Calculated properties

Formula & Space group & Case & Method & Remark & Result & measured \\
\hline
V4Se3S3Te2 & - & 2D form & PBE+D3(BJ) & - & net spin moment 0.2 Bohr magnetons per atom & - \\
tetragonal LaNi2Sn2 & I4/mmm, tetragonal & - & GGA-PBEsol & - & formation energy per atom -0.6 eV/atom & - \\
monoclinic Mg2CdZn3O6 & Cm, monoclinic & - & MACE-MPA-0+D3(BJ) (machine-learned potential) & - & compression modulus 122 GPa & - \\
monoclinic TiRuWN3 & Pm, monoclinic & - & r²SCAN & - & average distance from the Ru site to its 6 nearest neighbors 2.311 Å & - \\
hcp La & P63/mmc & started as hcp & PET-OMAD-S (machine-learned potential) & doubtful: it relaxed to a cell whose proportions differ from the given one's by over 8% & atomic volume 34 Å^3/atom & La (Fm-3m): volume = 37.03 Å³/atom (diffraction) \\
cubic K2TaNbO6 & Fm-3m, cubic & - & PW91 & - & theoretical band-gap energy 1.9 eV & KTa0.5Nb0.5O3 (alloy): band gap = 3.6 eV \\
cubic BAs & F-43m & - & optB88-vdW & - & atomic volume 14 Å^3/atom & volume = 13.63 Å³/atom (diffraction) \\
nickelous oxide & - & 2D form & rSCAN & - & density of electronic states g(E) within roughly 0.4 eV on either side of the Fermi level 0.451 states/eV per atom & - \\
tetragonal magnesium monoxide & P4_2/mnm, tetragonal & keeping the ZnO lattice & PET-MAD-S 1.6 (machine-learned potential) & - & elastic stiffness coefficient c44 44.68 GPa & - \\
orthorhombic Sb2Te & Cmce, orthorhombic & under an applied pressure of 6 GPa & GGA-PBEsol & - & density of electronic states g(E) within roughly 0.4 eV on either side of the Fermi level 0.421 states/eV per atom & - \\
monoclinic TaMoS4 & Cm, monoclinic & under biaxial strain of +1.5% in the (100) plane, other dimensions fixed & PBE+D3(BJ) & - & theoretical band-gap energy 0.0 eV & - \\
Pt & Fm-3m & - & LDA & - & density of electronic states g(E) within roughly 0.2 eV on either side of the Fermi level 1.738 states/eV per atom; mean magnitude of the group velocity on the Fermi surface 4.406 10⁵ m/s; G_Hill 69.85 GPa; E_VRH 194.6 GPa; elastic stiffness coefficient c11 373.6 GPa; elastic stiffness coefficient c12 267.5 GPa & shear modulus = 62 GPa, Young's modulus = 172 GPa (293 K), C11 = 348.7 GPa (single crystal, 300 K, inelastic X-ray scattering), C12 = 250.7 GPa (cubic, single crystal) \\
orthorhombic Pb5ZrV4O15 & Pmm2, orthorhombic & - & PBE+U & - & a-axis length 3.895 Å; length of lattice vector b 19.29 Å; length of lattice vector c 4.898 Å & - \\
AuBr & Fm-3m & - & r²SCAN+D3(BJ) & - & atomic volume 23 Å^3/atom & AuBr (I41/amd): volume = 27.85 Å³/atom (diffraction) \\
scheelite-type hafnium germanate & - & under biaxial strain of +3% in the (001) plane, other dimensions fixed & GGA-PBEsol & doubtful & effective mass of electrons 0.41 m_0 & - \\
lead monoselenide & - & 2D form, keeping the SnSe lattice & r²SCAN & doubtful: it relaxed to a cell whose proportions differ from the given one's by over 8% & E_vac − E_CBM 3.4 eV & - \\
monoclinic Co2PtNiSi4 & Pm, monoclinic & +1.2% strain applied along the [010] axis & GGA-PBEsol & - & density of electronic states g(E) within roughly 0.2 eV on either side of the Fermi level 0.226 states/eV per atom; strain energy per atom 0.454 meV/atom; axial stress under uniaxial loading (tensile positive) 1.513 GPa & - \\
MnCo4Ni3 & P-4m2 & - & MEAM (force field) & - & G_Hill 79.89 GPa; E_VRH 210.3 GPa; elastic stiffness coefficient c11 267.8 GPa; elastic stiffness coefficient c12 154.5 GPa; elastic stiffness coefficient c13 152.5 GPa; elastic stiffness coefficient c33 262.7 GPa & - \\
Co2GeSi & P21 & +2% uniaxial strain along [100] & GGA-PBEsol & - & maximum first-shell bond length around cobalt 2.825 Å; average strain perpendicular to the loading direction -0.587 % & - \\
monoclinic Ga3AlP4 & Cm, monoclinic & - & PET-MAD-S 1.6 (machine-learned potential) & - & atomic volume 20 Å^3/atom & - \\
rhombohedral Pb2SeTe & R-3m, rhombohedral & - & LDA & - & atomic volume 29 Å^3/atom & - \\
monoclinic Si2CO6 & C2, monoclinic & under an applied pressure of 5 GPa & GGA-PBEsol & - & theoretical band-gap energy 6.4 eV & - \\
cubic Sc4Al3Ru & Im-3m, cubic & - & optB86b-vdW & - & compression modulus 98 GPa & - \\
monoclinic HfVNb2N4 & P2/m, monoclinic & -0.8% equibiaxial strain in (100) & GGA-PBE & - & density of electronic states g(E) within roughly 0.2 eV on either side of the Fermi level 0.535 states/eV per atom; strain energy per atom 1.816 meV/atom; mean in-plane stress σ∥ (positive = tensile) -3.357 GPa & - \\